First-principles data

formula & space group & case & measured & theory & remark & result \\
\hline
NaRbO₈I₂ & #160 & - & - & MACE-MPA-0+D3(BJ) (machine-learned potential) & doubtful: it relaxed to a cell whose proportions differ from the given one's by over 8% & E_form -0.83 eV atom⁻¹ \\
ordered In₀.₅Ga₀.₅N & #156 & - & In0.5Ga0.5N (alloy, wurtzite, P63mc): band gap = 1.75 eV (film, 295 K, optical absorption) & mBJ & - & theoretical E_g 1.19 eV \\
tetragonal RuNb & - & -1.2% uniaxial deformation along [110] & - & DFT (PBEsol) & - & mean density of states in a window of roughly ±0.2 eV centred on E_F 1.152 states/eV per atom; ⟨v_F⟩ 4.697 10⁵ m/s; uniaxial stress σ (positive in tension) -2.014 GPa \\
B-tantalum(V) oxide & - & sheared by +6.75% between the [001] and [010] axes & - & r2SCAN meta-GGA & - & ΔE vs. the undeformed cell 23.80 meV atom⁻¹; shearing stress (τ) 9.179 GPa \\
DyLaRu6C4 & P6/mmm & +3.6% biaxial strain in the (11-20) plane, other dimensions held & - & DFT (PBE) & - & mean density of states in a window of roughly ±0.4 eV centred on E_F 0.785 states/eV per atom; spin polarization near the Fermi level -38.93 %; largest local magnetic moment (spin contribution) 4.679 μB; average in-plane normal stress (+ tensile, − compressive) 17.32 GPa \\
Ge2Ga2Te5 & P-3m1 & +3% biaxial strain in the (0001) plane, other dimensions held & - & rev-vdW-DF2 & - & mean NN distance 2.881 Å; shortest center-to-vertex distance in the Ge coordination polyhedron 2.942 Å; maximum first-shell bond length around germanium 3.015 Å \\
NbTaZr₂N₄ & #25 & (001) biaxial strain, ε = +2% & - & DFT (PBEsol) & - & mean atomic volume 11.4 Å³/atom \\
ordered Sn₀.₇₅Ge₀.₂₅S₂ & - & 2D slab & - & HSE06 hybrid DFT & - & electron affinity 5.13 eV \\